First-principles data

PBE+D3(BJ) run on ScB7P8 (Imm2) finished: volume = 14.2 Å³ per atom
GGA-PBE run on ZnTe (F-43m) finished: volume = 29.5 Å³ per atom; vs observed: volume 28.22 Å³/atom (diffraction)
DFT-LDA run on SiC3O8 (C2) finished: volume = 8.3 Å³ per atom
GFN1-xTB (tight binding) run on wurtzite gallium(III) nitride, uniaxial [1-100] strain of +2% finished: volume = 13.1 Å³ per atom; vs observed: unstrained GaN (P63mc): volume 11.52 Å³/atom (diffraction)
GGA-PBEsol run on Sn2SeTe (R-3m) finished: volume = 28.4 Å³ per atom
GGA-PBEsol run on orthorhombic ZrNi7Si8 (#65) finished: volume = 11.9 Å³ per atom
r²SCAN run on tetragonal Sr3Hf2ZrO9 (#123), (001) in-plane biaxial strain of -3% finished: volume = 13.4 Å³ per atom
EAM (force field) run on tetragonal PtPb4 (#125), (100) in-plane biaxial strain of -2.25% finished: volume = 28.9 Å³ per atom; vs observed: unstrained PtPb4 (P4/nbm): volume 26.55 Å³/atom (diffraction)